{"compound": "ZnMg₃Ge₄As₈", "space_group": "P1, triclinic", "method": "r2SCAN", "average electron effective mass [m_e]": 0.10}
{"compound": "Ag₃C₃N₃Te₂S", "space_group": "Cm, monoclinic", "method": "DD-r2SCANH", "calculated E_gap [eV]": 3.98}
{"compound": "GaW₂C", "space_group": "P6₃/mmc, hexagonal", "method": "PBEsol", "formation energy [eV atom⁻¹]": 0.01}
{"compound": "InGeS", "space_group": "R3̄m, rhombohedral", "method": "rVV10", "formation energy [eV atom⁻¹]": -0.40}
{"compound": "FeLuSr₂O₆", "space_group": "Fm3̄m, cubic", "method": "r2SCAN", "remark": "not the ground state; doubtful", "reciprocal of the direction-averaged inverse hole effective mass [m_e]": 1.619}
{"compound": "zinc-blende GaSb", "space_group": "F-43m", "system": "+4.5% shear strain between [110] and [001]", "experiment": "GaSb (F-43m): highest zone-centre phonon 226 cm⁻¹ (by Raman scattering, on a bulk sample)", "method": "vdW-DF-C09", "remark": "without LO-TO splitting", "highest-frequency Γ mode without LO–TO splitting [cm⁻¹]": 226}
{"compound": "BaScAu2Ga2", "space_group": "P-3m1", "method": "r2SCAN+SOC", "formation energy [eV atom⁻¹]": -0.83}
{"compound": "wurtzite beryllium telluride", "system": "+2.4% biaxial strain in the (0001) plane, other dimensions held", "method": "PET-MAD-S 1.6 (machine-learned potential)", "elastic strain energy [meV atom⁻¹]": 10.81, "mean in-plane stress (negative in compression) [GPa]": 3.017}
{"compound": "Co2NiPt3Cu6", "space_group": "C2/m", "method": "PBEsol", "calculated E_gap [eV]": 0.00}
{"compound": "HgBaAsH", "space_group": "P4/nmm, tetragonal", "system": "-1.5% biaxial strain in the (001) plane, other dimensions held", "method": "r2SCAN", "remark": "without LO-TO splitting", "highest-frequency Γ mode without LO–TO splitting [cm⁻¹]": 797}
{"compound": "VZn₂AcN₄", "space_group": "I4̄2m, tetragonal", "method": "PBEsol", "formation energy [eV atom⁻¹]": -0.73}
{"compound": "zirconium germanate (ZrGeO₄)", "space_group": "C222₁, orthorhombic", "experiment": "ZrGeO4 (I41/a): volume 10.41 Å³/atom (diffraction)", "method": "MACE-MPA-0 (machine-learned potential)", "mean atomic volume [Å³ per atom]": 26.4}
{"compound": "carbon subsulfide (C₃S₂)", "space_group": "Cmce, orthorhombic", "system": "at 2 GPa", "method": "PET-OMAD-S+D3(BJ) (machine-learned potential)", "remark": "doubtful: it relaxed to a cell whose proportions differ from the given one's by over 8%", "mean atomic volume [Å³ per atom]": 15.8}
{"compound": "MgGa2Se4", "space_group": "P-42m", "method": "PBEsol", "average electron effective mass [m_e]": 0.15}
{"compound": "Ni₆Ru₃WMo₂", "space_group": "C2/m, monoclinic", "system": "-3.6% biaxial strain in the (001) plane", "method": "PBEsol", "lowest zone-center optical phonon frequency (negative if imaginary) [cm⁻¹]": 93.97}
{"compound": "La2MnZnN", "space_group": "P4/mmm", "method": "AM05", "mean atomic volume [Å³ per atom]": 20.1}